Computed values

formula	space group	system	functional	remark	result	experiment
Ni₅Si₃	P6₃/mcm, no. 193	-	r2SCAN	-	magnetization M 0.00 μ_B/atom	-
Rb₂LiRuH₆	P3̄m1, no. 164	-	the RPA on a reaction (on r2SCAN's orbitals, with some energies from r2SCAN)	from its rivals	average energy to remove all H₂ in the random phase approximation 0.96 eV per molecule	-
Sc₄AsS₃	R3̄m, no. 166	-	r2SCAN	-	D_calc 3.95 g/cm3; energy above the lowest-energy combination of other phases 14 meV atom⁻¹; density of states at the Fermi level 0.45 per eV per atom	-
Hf₃Se	Cmcm, no. 63	(130) facet	r2SCAN	-	E_vac − E_F 3.85 eV	-
Mg₄PtCu	I422, no. 97	-	r2SCAN	-	elastic shear modulus 31 GPa; E 81 GPa	-
chalcopyrite TlCuSe₂	-	-	PBEsol	-	D_calc 7.04 g/cm3; energy above the lowest-energy combination of other phases 4 meV atom⁻¹; density of states at the Fermi level 0.08 per eV per atom	density = 7.11 g/cm³ (chalcopyrite, L.T.)
Zr₅Te₄	I4/m, no. 87	(110) facet	r2SCAN	-	E_vac − E_F 3.57 eV	-
CaWO₄ (calcium tungstate)	I4₁/a, no. 88	-	evGW0	-	calculated electronic band gap 6.90 eV	-
Cd₂ZnS₃	Cmc2₁, no. 36	-	HSE06	-	calculated electronic band gap 2.50 eV	-
Y2TeS2	Immm	-	r2SCAN+rVV10	-	volume per atom 29.9 A^3/atom	-
La₁₂Co₅In	Immm, no. 71	-	r2SCAN	-	bulk modulus B 39 GPa	-
Dy₇AlS₅	Cmcm, no. 63	-	r2SCAN	-	formation enthalpy -1.84 eV atom⁻¹	-
LaSnBi	Cmcm	(151) surface	r2SCAN+rVV10	-	E_surf 1.00 J/m²	-
ThFe₄Al₈	I4/mmm, no. 139	-	r2SCAN	-	largest local moment 2.12 μ_B; μ_0M 0.00 T; unsigned degree of spin polarisation at E_F 0.00 %; min(E_non-FM) − E_FM -19 meV per magnetic atom	ordered moment = 1 μB (powder, for Fe, 1.5 K, neutron diffraction)
MgCrVO₄	Imma, no. 74	double counting: following, kelvin: 600	r2SCAN+DMFT at 600 K	-	share of the density of states projected onto magnetic ions at the poorer gap edge in dynamical mean-field theory (0 if there is no gap or a wide band sets it) 80 %	-
TiSn₇O₁₆	Immm, no. 71	-	HSE06, with r2SCAN's spin-orbit correction	-	calculated absorber band gap in the cell 3.39 eV	-
RbKS2	P-62m	-	AFQMC on cohesion (against r2SCAN+rVV10)	-	AFQMC correction to the cohesive energy -0.05 eV atom⁻¹	-
2H-SnS2	P-3m1	-	r2SCAN+rVV10	-	D_calc 4.39 g/cm3; energy above the lowest-energy combination of other phases -86 meV atom⁻¹; atomization energy per atom 3.73 eV atom⁻¹	density = 4.5 g/cm³ (berndtite, synthetic), cohesive energy = 3.49 eV per atom (heats of formation)
Fe₃Al₂Si₃	P1̄, no. 2	-	the RPA on the volume (on r2SCAN's orbitals)	-	V_0 (RPA) 12.39 A^3/atom	volume = 12.54 Å³/atom (293 K, diffraction)
EuZnSi	P63/mmc	-	r2SCAN	-	D_calc 6.17 g/cm3; energy above the lowest-energy combination of other phases -53 meV atom⁻¹; atomization energy per atom 3.35 eV atom⁻¹; density of states at the Fermi level 0.65 per eV per atom	-
Zr₂Ir	I4/mcm, no. 140	(310) facet	r2SCAN	-	E_vac − E_F 3.58 eV	-
Ba₂NdCu₃O₆	P4/mmm, no. 123	-	r2SCAN	-	volume per atom 15.0 A^3/atom	-
LaCeN₂	R3̄m, no. 166	-	r2SCAN	-	elastic shear modulus 73 GPa; E 183 GPa	-
MgMo₂O₄	Fd3̄m, no. 227	-	r2SCAN+U	-	stabilisation energy of the lowest-energy order found (collinear or non-collinear) with respect to the candidate's own magnetic order 0.0 meV per magnetic atom; non-collinear energy gain ΔE at fixed cell and atomic positions 3.2 meV per magnetic atom; energy lowering from the most stable collinear to a non-collinear spin structure 0.0 meV per magnetic atom; noncoplanar stabilization energy relative to the most stable coplanar or collinear spin configuration 0.0 meV per magnetic atom; ΔE = E(FM) − E(lowest order, noncollinear included) 217.4 meV per magnetic atom; μ₀M (noncollinearity allowed) 0.00 T	-